DFT results

[DFT (r2SCAN)] MoRh₄Pt₄ (I4/mmm): volume per atom = 14.5 Å^3/atom
[DFT (r2SCAN)] Ruddlesden-Popper Ba₂ZrO₄ (I4/mmm), In replacing Zr, 1 out of 5: substitution energy E_sub = 7.75 eV
[vdW-DF-cx] ZrSe₂ (R-3m), freestanding sheet, 4-layer slab: EA = 5.28 eV [experiment: ZrSe2 (P-3m1): electron affinity = 5.02 eV ((001) face, photoemission threshold minus known band gap)]
[r2SCAN+rVV10] La2NiAgZn (P21/m): formation energy from the elements = -0.31 eV/atom
[r2SCAN+D3(BJ)] RhPoBr (C2/m), freestanding sheet, 3-layer slab: calculated min. direct gap = 0.967 eV
[r2SCAN+SOC] Ca3GaO (Pm-3m), In substituting for Ga, 1 in 8: density of states within about 0.4 eV of the Fermi energy = 0.512 states/eV per atom
[PET-OMAD-S (machine-learned potential)] ZnGeAs₂ (P-4m2), Sn replacing Ge, 1 out of 8: substitution energy E_sub = -0.14 eV
[WC] MgNi₂Al (P4/mmm), (1 1 0) surface, 8.1 Å thick film: density of states within about 0.2 eV of the Fermi energy = 0.597 states/eV per atom
[N12] Nb2Rh9Zn (P4/mmm), neutral Nb-on-Zn antisite, 48-atom cell, from the pure elements (remark: doubtful: it includes the strain energy of another functional's geometry): defect formation enthalpy ΔHf = -1.48 eV
[hybrid DFT (HSE06)] MgGa₂SiN₄ (I-42m), Ge replacing Ga, 1 out of 10: substitution energy E_sub = 3.04 eV
[DFT (r2SCAN)] Hf₄AlGe₇ (C2), Si replacing Al, 1 out of 4: density of states within about 0.4 eV of the Fermi energy = 0.203 states/eV per atom
[HSE06@PBE] LaSO (Cmce): calculated Eg = 2.47 eV [experiment: band gap = 2.56 eV (powder, diffuse reflectance)]
[DFT-PBEsol] GdGa₂ (P6/mmm), (11-20) surface, 8.4 Å thick film: density of states within about 0.2 eV of the Fermi energy = 0.871 states/eV per atom, spin polarization near the Fermi level = -13.38 %, highest spin moment of any atom = 7.080 μB
[r2SCAN+SOC] Sr₄IrAu (P4/mmm), (1 0 1) surface, 16.9 Å thick film: density of states within about 0.2 eV of the Fermi energy = 0.404 states/eV per atom
[DFT (r2SCAN)] Ba₃W₂O₉ (R-3c), Ir replacing W, 1 out of 4: total spin moment per cell = 3 μB
[DFT-PBEsol] VHf3NbC5 (Imm2): elastic Debye temperature θD = 625.7 K
[mBEEF] PdTe (R3m): calculated Eg = 0.00 eV [experiment: PdTe (NiAs type, P63/mmc): band gap = 0 eV (a metal, no gap)]
[DFT (LDA)] In₃Ga₅Sb₈ (Pmm2), neutral Sb vacancy (site 1 of 6), 32-atom host supercell, chemical potentials taken from the elemental phases (remark: doubtful: it includes the strain energy of another functional's geometry): defect formation enthalpy ΔHf = 3.02 eV
[GFN1-xTB (tight binding)] ZrTiSe₄ (P2/m): calculated Eg = 0.00 eV
[DFT-PBEsol] MgZr5Zn4 (P4/mmm): formation energy from the elements = -0.21 eV/atom
[hybrid DFT (HSE06)] orthorhombic perovskite YGaO₃, (1 0 0) surface, 5.5 Å thick film: mean nearest-neighbour distance = 1.957 Å, film thickness measured between the outermost atomic centers = 4.581 Å, shortest interatomic distance d_min = 1.869 Å
[DFT (r2SCAN)] Pd₁₂CuSn₃ (P4/mmm), neutral Cu-on-Sn antisite defect (site 2 of 2), 32-atom simulation cell: density of states within about 0.4 eV of the Fermi energy = 0.687 states/eV per atom
[PET-MAD-S 1.6 (machine-learned potential)] K2NaZnF6 (Fm-3m), (110) surface, 5.9 Å film: surface energy γ = 0.53 J m-2
[DFT (r2SCAN)] SrMgSi (Pnma), (1 0 0) surface, 3.9 Å thick film: surface energy γ = 0.96 J m-2